K4In4Ge19 (space group P-43n, No. 218)
functional: DFT-r2SCAN
shear modulus: 35 GPa
elastic modulus (E): 85 GPa

BeSiS3 (space group I-42d, No. 122)
functional: r2SCAN+rVV10
shear modulus: 44 GPa
elastic modulus (E): 107 GPa

TaSiTe (space group P4/nmm, No. 129)
functional: r2SCAN+D4
shear modulus: 33 GPa
elastic modulus (E): 82 GPa

LiTi2N3 (space group Cmcm)
functional: DFT-r2SCAN
shear modulus: 77.6 GPa
elastic modulus (E): 197 GPa

Zn7O6S (space group R3)
functional: DFT-r2SCAN
shear modulus: 40 GPa
elastic modulus (E): 110 GPa

cadmium diarsenide (space group I4_122, No. 98)
functional: r2SCAN+rVV10
shear modulus: 22 GPa
elastic modulus (E): 57 GPa

BC2N (space group R3m)
functional: DFT-r2SCAN
shear modulus: 462 GPa
elastic modulus (E): 1006 GPa
expt.: BC2N (cubic (c-BC2N)): shear modulus 238 GPa (polycrystal, nanostructure, nanocrystalline, Brillouin scattering)

Hf3TiNi2Pd2Ge4 (space group Cmm2, No. 35)
functional: DFT-r2SCAN
shear modulus: 74 GPa
elastic modulus (E): 190 GPa

AlSi4As (space group P3m1, No. 156)
functional: r2SCAN+rVV10
shear modulus: 58 GPa
elastic modulus (E): 143 GPa

Cs6Ta5ReOCl2F32 (space group P1, No. 1)
functional: r2SCAN+rVV10
shear modulus: 6 GPa
elastic modulus (E): 17 GPa

Hg3Ta4O12 (space group R3)
functional: DFT-r2SCAN
shear modulus: 49.8 GPa
elastic modulus (E): 129 GPa

OsPS (space group P2_1/c, No. 14)
functional: r2SCAN+rVV10
shear modulus: 147 GPa
elastic modulus (E): 358 GPa

Pb2Hf7O16 (space group R-3, No. 148)
functional: DFT-r2SCAN
shear modulus: 85 GPa
elastic modulus (E): 223 GPa

germanium telluride (space group R-3m, No. 166)
functional: r2SCAN+rVV10
shear modulus: 22 GPa
elastic modulus (E): 52 GPa
expt.: GeTe (R3m): shear modulus 20 GPa (resonant ultrasound spectroscopy at room temperature); GeTe (rhombohedral, R3m): Young's modulus 58.5 GPa (ceramic, 300 K, derived from ultrasonic sound velocities)

In3SnO6 (space group R-3, No. 148)
functional: DFT-r2SCAN
shear modulus: 52 GPa
elastic modulus (E): 139 GPa

CsKIn2Sb8 (space group C2, No. 5)
functional: r2SCAN+rVV10
shear modulus: 11 GPa
elastic modulus (E): 26 GPa